Cu3In2Te2 (space group R-3m)
functional: DFT-PBEsol
cell volume per atom: 20.9 Å3/atom

Sn3Pb2BeTe6 (space group C2/m)
functional: PET-OMat-S (machine-learned potential)
cell volume per atom: 32.5 Å3/atom

Al4GaP4Sb (space group R3m)
functional: DFT-PBEsol
cell volume per atom: 21.9 Å3/atom

Cu2SrP (space group I-4m2)
functional: DFT-PBEsol
cell volume per atom: 19.1 Å3/atom

MgO (space group P42/mnm), -0.5% uniaxial strain along [110]
functional: DFT-PBEsol
cell volume per atom: 12.4 Å3/atom
measured: unstrained MgO (Fm-3m): volume 9.44 Å³/atom (diffraction)

PdNiAuIn (space group Pmmm), -1% biaxial strain in the (001) plane
functional: DFT-PBEsol
cell volume per atom: 15.1 Å3/atom

Sn3InAu4 (space group Pmm2)
functional: DFT (r2SCAN)
cell volume per atom: 22.7 Å3/atom

Ru2NbHf3 (space group I-4m2)
functional: MACE-MPA-0 (machine-learned potential)
cell volume per atom: 18.2 Å3/atom

ZnTi2N MAX phase, +2.4% uniaxial strain along [1-100]
functional: MACE-MPA-0 (machine-learned potential)
cell volume per atom: 13.6 Å3/atom

Y2Ge2O7 (space group C2/m)
functional: DFT-PBEsol
cell volume per atom: 14.0 Å3/atom
measured: Y2Ge2O7 (P41212): volume 13.02 Å³/atom (diffraction)

RbK3SeSO6 (space group P3m1)
functional: DFT (r2SCAN)
cell volume per atom: 19.3 Å3/atom

Ba2Zn2SiGa (space group P-6m2)
functional: r²SCAN+SOC
cell volume per atom: 27.8 Å3/atom

RhAsSe (space group P2_13)
functional: DFT (r2SCAN)
cell volume per atom: 17.7 Å3/atom

ZnCaSrAs2 (space group Cmc2_1), -0.8% biaxial strain in the (100) plane
functional: PET-OMAD-S (machine-learned potential)
cell volume per atom: 24.0 Å3/atom

AgScSe2 (space group R3m)
functional: PET-OMAD-S (machine-learned potential)
cell volume per atom: 22.9 Å3/atom

Zr2TaNbGe2 (space group Immm), +3% biaxial strain in the (001) plane
functional: hybrid DFT (HSE06)
cell volume per atom: 19.3 Å3/atom

AlInS3 (space group R3c)
functional: PET-OMAD-S (machine-learned potential)
cell volume per atom: 19.3 Å3/atom

Nb8AsP7 (space group Cmm2), +0.8% biaxial strain in the (010) plane
functional: DFT (r2SCAN)
cell volume per atom: 16.3 Å3/atom

TaBa2NO3 (space group Cmcm)
functional: DFT-PBEsol
cell volume per atom: 16.0 Å3/atom

RuRb2Br6 (space group Fm-3m)
functional: DFT-PBEsol
cell volume per atom: 30.3 Å3/atom

CaMg2Cu4 (space group I4/mmm)
functional: DFT (LDA)
cell volume per atom: 15.8 Å3/atom

Al4CaSrO8 (space group Pm)
functional: SevenNet-0 (machine-learned potential)
cell volume per atom: 11.1 Å3/atom

ordered ZnSe0.5S0.5 (space group P-4m2), 2 + 2 superlattice
functional: DFT-PBEsol
cell volume per atom: 20.7 Å3/atom

NbTaZr (space group I4mm)
functional: DFT-PBEsol
cell volume per atom: 19.1 Å3/atom